First-principles data

AgIn2PSe2 (No. 119); PET-OMat-S (machine-learned potential); lowest optical phonon at the zone centre (negative if imaginary) 36.59 cm⁻¹
As2HfPb2Zr3 (No. 156); SevenNet-0 (machine-learned potential); lowest optical phonon at the zone centre (negative if imaginary) 51.97 cm⁻¹
Lu2O3 (No. 167); DFT-PBEsol; lowest optical phonon at the zone centre (negative if imaginary) 110.8 cm⁻¹; mean electronic relative permittivity 4.348; long-wavelength refractive index (mean over directions) 2.085; birefringence (extraordinary less ordinary index) -0.065 [measured: Lu2O3 (Ia-3): electronic permittivity = 4, refractive index = 1.9349 (single crystal, at 589.3 nm, small-prism refractometry)]
Ag6BrClO2 (No. 65); DFT-PBEsol; lowest optical phonon at the zone centre (negative if imaginary) -66.77 cm⁻¹
Pd2Fe3Co2 (Imm2); MACE-MPA-0 (machine-learned potential); lowest optical phonon at the zone centre (negative if imaginary) 65.32 cm⁻¹
Fe8Hf3Ti (No. 160); PET-OMat-S (machine-learned potential); lowest optical phonon at the zone centre (negative if imaginary) 77.96 cm⁻¹
Ag3Co4 (No. 139); PET-OMat-S (machine-learned potential); lowest optical phonon at the zone centre (negative if imaginary) 59.07 cm⁻¹
InO3Sb (No. 62); DFT-PBEsol; lowest optical phonon at the zone centre (negative if imaginary) 80.60 cm⁻¹
Ga2SeTe2 (Imm2); DFT-PBEsol; lowest optical phonon at the zone centre (negative if imaginary) 44.00 cm⁻¹
La2Bi4O8BrCl (I4/mmm); MACE-MPA-0 (machine-learned potential); lowest optical phonon at the zone centre (negative if imaginary) 25.31 cm⁻¹
Au3Cr (No. 139); SevenNet-l3i5 (machine-learned potential); lowest optical phonon at the zone centre (negative if imaginary) 10.61 cm⁻¹
SnHgSeTe (I-4m2); MACE-MPA-0 (machine-learned potential); lowest optical phonon at the zone centre (negative if imaginary) -50.98 cm⁻¹
Ir3Pt4Cu (P4/mmm); MACE-MPA-0 (machine-learned potential); lowest optical phonon at the zone centre (negative if imaginary) 48.26 cm⁻¹
LaRuSn (No. 129); hybrid DFT (HSE06); lowest optical phonon at the zone centre (negative if imaginary) 81.13 cm⁻¹
Ag5Eu4Sr (No. 123); DFT-PBEsol; lowest optical phonon at the zone centre (negative if imaginary) 28.37 cm⁻¹
AsFNbO7Ta (No. 38); SevenNet-l3i5 (machine-learned potential); lowest optical phonon at the zone centre (negative if imaginary) -26.09 cm⁻¹
Li9NSe3 (No. 221); MACE-MPA-0+D3(BJ) (machine-learned potential); lowest optical phonon at the zone centre (negative if imaginary) 133.7 cm⁻¹
Ag2Ba2O2Se (No. 71); MACE-MPA-0+D3(BJ) (machine-learned potential); lowest optical phonon at the zone centre (negative if imaginary) -39.41 cm⁻¹
C2H7N3O2 (No. 2), at p = 1 GPa; r2SCAN+D3(BJ); lowest optical phonon at the zone centre (negative if imaginary) 79.65 cm⁻¹
Ge6Mo2Si2TiW (No. 44); MACE-MPA-0 (machine-learned potential); lowest optical phonon at the zone centre (negative if imaginary) 106.5 cm⁻¹
O5SnZn4 (No. 71); MACE-MPA-0 (machine-learned potential); lowest optical phonon at the zone centre (negative if imaginary) -226.7 cm⁻¹
Ga2La (No. 191), -3.6% biaxial strain in (11-20), no Poisson relaxation; DFT-PBEsol; lowest optical phonon at the zone centre (negative if imaginary) 60.85 cm⁻¹
Mg4O7Zn3 (No. 160); MACE-MPA-0+D3(BJ) (machine-learned potential); lowest optical phonon at the zone centre (negative if imaginary) 71.01 cm⁻¹
NRhSr2Zn (No. 123); MACE-MPA-0 (machine-learned potential); lowest optical phonon at the zone centre (negative if imaginary) -31.82 cm⁻¹
Al4CF6O (No. 160); rVV10; lowest optical phonon at the zone centre (negative if imaginary) -144.5 cm⁻¹
CCoGaMo (No. 186); HISS; lowest optical phonon at the zone centre (negative if imaginary) 81.55 cm⁻¹
GeMnSc (No. 129); DFT (LDA); lowest optical phonon at the zone centre (negative if imaginary) 122.5 cm⁻¹
D022 Al3Nb (No. 139); DFT (r2SCAN); lowest optical phonon at the zone centre (negative if imaginary) 175.0 cm⁻¹
AgCoCuNi (No. 25); EAM (force field); lowest optical phonon at the zone centre (negative if imaginary) 88.44 cm⁻¹
AgNi4Se8 (No. 216); PET-OMat-S (machine-learned potential); lowest optical phonon at the zone centre (negative if imaginary) 79.11 cm⁻¹
Co7Cr (No. 187); MACE-MPA-0 (machine-learned potential); lowest optical phonon at the zone centre (negative if imaginary) 122.1 cm⁻¹
CoFe4Ga5 (No. 123); PET-OMat-S (machine-learned potential); lowest optical phonon at the zone centre (negative if imaginary) 74.95 cm⁻¹